formula, symmetry, measured, theory, volume per atom [A^3/atom]
KCrSn2O6, P63/mcm, -, r²SCAN, 16.2
CsCl-type TaW, -, -, PBE, 17.0
Mn5Si3, P63/mcm, volume 12.38 Å³/atom (diffraction), PBEsol, 11.0
lead iodide, C2/m, PbI2 (R-3m): volume 41.84 Å³/atom (diffraction), PBE, 54.2